- Pb4C3Ge (#115): PET-OMAD-S (machine-learned potential) volume 21 Å³ per atom
- CaCdBiF (P4/nmm): GGA-PBEsol formation energy per atom -1.6 eV atom⁻¹
- Fe2PtNi (Cmmm): MACE-MPA-0 (machine-learned potential) (remark: without LO-TO splitting) top zone-centre optical mode 255 cm⁻¹
- HfTaC2 (#166), +2.4% uniaxial deformation along [1-100], cell otherwise fixed: GGA-PBE (remark: doubtful) strain energy per atom 11.06 meV/atom
- rocksalt germanium(II) selenide (#225): CHGNet 0.3.0 (machine-learned potential) volume 23 Å³ per atom; vs experiment: GeSe (Pnma): volume 22.57 Å³/atom (diffraction)
- InBAs2 (#115): DFT-LDA (remark: without LO-TO splitting) top zone-centre optical mode 584 cm⁻¹
- LiSbS2 (P3m1): MACE-MPA-0 (machine-learned potential) formation energy per atom -0.6 eV atom⁻¹
- NaAg3Li4S4 (P-43m): MS2 directional harmonic mean hole mass ⟨1/m_h*⟩⁻¹ 0.531 m_0
- TiRuTe (#216): GGA-PBE directional harmonic mean hole mass ⟨1/m_h*⟩⁻¹ 0.602 m_0
- SnSi7 (#160), under biaxial strain of +2% in the (0001) plane: GGA-PBE relative change in the (0001) interplanar spacing -0.764 %
- Mn (elemental manganese) (#213): GGA-PBEsol lattice parameter a 5.961 angstrom, mass density 8.615 g/cc, average distance from each atom to its closest neighbor 2.335 angstrom; vs experiment: a = 6.29 Å (β-Mn, phase stable above 727 °C); Mn (α, I-43m): density 7.43 g/cm³ (298 K)
- Ca2HfZrO6 (#123): DFT-LDA volume 13 Å³ per atom
- TiReTe4 (#187): r²SCAN density of states N(E) averaged over approximately E_F ± 0.2 eV 0.484 states/eV per atom, spin polarization near E_F 31.22 %
- Ga2PAs (#115), constrained to the Al2PAs lattice: GFN1-xTB (tight binding) K_0 92 GPa
- LaLuO3 (R-3c): GGA-PBE lattice parameter a 5.962 angstrom, c-axis lattice parameter 14.44 angstrom, mass density 8.110 g/cc, average distance from each atom to its closest neighbor 2.225 angstrom
- ZrTiTa2Si2 (#38), pressure: 6 GPa: r²SCAN lattice parameter a 4.429 angstrom, lattice parameter b 3.629 angstrom, c-axis lattice parameter 12.16 angstrom, mass density 9.466 g/cc, average distance from each atom to its closest neighbor 2.583 angstrom, shortest Si–neighbor distance in the first coordination shell 2.526 angstrom
- Hf2TiVO8 (#3), -2.4% uniaxial strain parallel to [010]: GGA-PBEsol (remark: doubtful) density of states N(E) averaged over approximately E_F ± 0.4 eV 0.273 states/eV per atom, spin polarization near E_F 96.91 %
- Ba3Mn2O8 (R-3m), +1.5% uniaxial strain along [0001]: GGA-PBEsol volume 15 Å³ per atom; vs experiment: unstrained Ba3Mn2O8 (R-3m): volume 15.53 Å³/atom (295 K, diffraction)
- Zr3CN2 (#164), under biaxial strain of -1.5% in the (11-20) plane: rev-vdW-DF2 density of states N(E) averaged over approximately E_F ± 0.2 eV 0.294 states/eV per atom
- In4AlN3Sb2 (R3m): LAK (remark: doubtful: it includes the strain energy of another functional's geometry) formation energy per atom -0.2 eV atom⁻¹
- Mo2SeTe3 (#156), -1% uniaxial strain parallel to [11-20]: PBE+D3(BJ) (remark: without LO-TO splitting) top zone-centre optical mode 316 cm⁻¹
- Co4NiGe10 (I4/mmm): GGA-PBEsol volume 15 Å³ per atom
- SmB5P (#99): GGA-PBEsol density of states N(E) averaged over approximately E_F ± 0.2 eV 0.751 states/eV per atom, spin polarization near E_F 69.12 %, maximum local spin moment 5.968 μ_B
- zinc-blende SiGe (F-43m): LAK K_0 81 GPa